First-principles data

formula, symmetry, case, functional, remark, result, expt.
La6Co2N, C2/m, "(110) facet, film 14.9 angstroms in thickness", r²SCAN+rVV10+SOC, doubtful: it includes the strain energy of another functional's geometry, surface formation energy 0.75 J m-2, -
GeSb2Te4 (GST124), Pbam, "nanosheet, 2-layer slab", DFT (LDA), -, ionization potential (IP) 4.48 eV, -
Rb2TiBr2Cl4, I4/mmm, -, hybrid DFT (HSE06), -, calculated E_gap 3.12 eV, -
ZnTe (zinc telluride), -, "P dopant on a Zn site, 1 out of 16", SevenNet-l3i5 (machine-learned potential), -, substitutional energy 1.81 eV, -
FeSn4, P4/mcc, "(101) surface, 6.4 Å film", hybrid DFT (HSE06), -, density of electronic states g(E) within roughly 0.2 eV on either side of the Fermi level 0.424 states/eV per atom; spin polarization P close to the Fermi level -6.36 %; largest on-site spin moment 2.754 μB, -
V5Pd7, C2/m, -, MEAM (force field), -, Voigt–Reuss–Hill shear modulus 60.47 GPa; VRH-averaged elastic modulus E 166.2 GPa; VRH Poisson's ratio 0.374; aggregate compressional wave velocity V_P 5.596 km/s; polycrystalline shear wave velocity 2.508 km/s; Debye temperature from elastic constants 346.3 K, -
MgZr2, C2/m, "(10-11) facet, film 5.5 angstroms in thickness", hybrid DFT (HSE06), doubtful: it includes the strain energy of another functional's geometry, surface formation energy 1.42 J m-2, -
SrInN, -, "slab model of the (100) surface, slab thickness of about 10 Å, surface indexed in the ordered cell", rev-vdW-DF2, -, vacuum work function 3.21 eV, -
MgCuP, P4/nmm, "(001) facet, film 12.2 angstroms in thickness", sX-LDA, doubtful: it includes the strain energy of another functional's geometry, surface formation energy 0.88 J m-2, -
ordered Zr0.6Ti0.4O, C2/m, -, DFT (r2SCAN), "doubtful: the average over energy may be far from the value at the Fermi level itself, and can even change the other way", density of electronic states g(E) within roughly 0.4 eV on either side of the Fermi level 0.387 states/eV per atom, -
HgRhF6, R-3, "Au dopant on a Hg site, 1 out of 4", DFT (PBEsol), -, density of electronic states g(E) within roughly 0.4 eV on either side of the Fermi level 0.612 states/eV per atom; spin polarization P close to the Fermi level -47.86 %; total spin magnetic moment of the cell 4.979 μB; largest on-site spin moment 0.626 μB, -
Pt5AlSi, P4/mmm, "Zn dopant on an Al site, 1 out of 4", SOGGA11, doubtful, substitutional energy 1.79 eV, -
HfNi2Si2, I4/mmm, -, DFT (r2SCAN), -, density of electronic states g(E) within roughly 0.4 eV on either side of the Fermi level 0.524 states/eV per atom, -
pyrite-type GeN2, -, "(001) facet, film 7.0 angstroms in thickness", HISS, -, calculated E_gap 2.72 eV, -
BaZrPd2Sb2, P-3m1, -, DFT (PBEsol), -, density of electronic states g(E) within roughly 0.2 eV on either side of the Fermi level 0.510 states/eV per atom; Voigt–Reuss–Hill shear modulus 25.51 GPa; VRH-averaged elastic modulus E 68.75 GPa; elastic stiffness constant C11 152.8 GPa; elastic stiffness constant C12 77.80 GPa; elastic stiffness constant C13 43.56 GPa, -
ordered PbS0.75Se0.25, Pmmn, "(100) facet, film 6.3 angstroms in thickness", WC, doubtful: it includes the strain energy of another functional's geometry, surface formation energy 0.71 J m-2, -
CaMgCu, P-62m, "(10-10) surface, 6.5 Å film", DFT (r2SCAN), -, vacuum work function 2.80 eV, -
Sb2SeTe2, C2/m, -, HSE06+D3, -, "calculated direct gap E_g,dir 0.417 eV", "Sb2SeTe2 (alloy, R-3m): band gap = 0.38 eV (4.2 K, infrared transmission)"
CsKTe, P4/nmm, -, DFT (r2SCAN), -, bulk elastic modulus 13 GPa, -
Ag5Al, Pmmn, "neutral Ag vacancy (site 1 of 3), 24-site supercell", optPBE-vdW, -, density of electronic states g(E) within roughly 0.4 eV on either side of the Fermi level 0.309 states/eV per atom, -
Ta5Mn4Rh, P4/mmm, "(101) facet, film 11.8 angstroms in thickness", DFT (r2SCAN), "doubtful: the cells may be in different spin or electronic states, so their differences needn't come from the stated change", surface formation energy 2.61 J m-2, -
Hf5MoCu2, Fmmm, -, DFT (PBEsol), -, density of electronic states g(E) within roughly 0.4 eV on either side of the Fermi level 0.992 states/eV per atom, -
CaZn4Ge3, P4/mmm, "Ga substituting for Ge (5-fold site), 1 in 12", r²SCAN+SOC, -, substitutional energy -0.30 eV, -
barite (barium sulfate), -, "neutral S vacancy, 48-site supercell", r²SCAN+D3(BJ), -, total spin magnetic moment of the cell 6 μB; largest on-site spin moment 1.527 μB, -